Simulation summary

Task: estimate the TPSS result for LiPtAgGa (F-43m).
Answer: volume per atom 15.1 Å³/atom

Task: estimate the DFT-HSE06 result for wurtzite CdTe (P63mc).
Answer: theoretical minimum direct band gap 1.622 eV
As measured, CdTe (P63mc) has a band gap of 1.47 eV (film, UV-Vis absorption).